With r2SCAN+rVV10, we obtain for ferruccite (sodium borofluoride) a volume per atom of 11.3 Å3/atom. As measured, NaBF4 (Cmcm) has a volume of 12.11 Å³/atom (diffraction).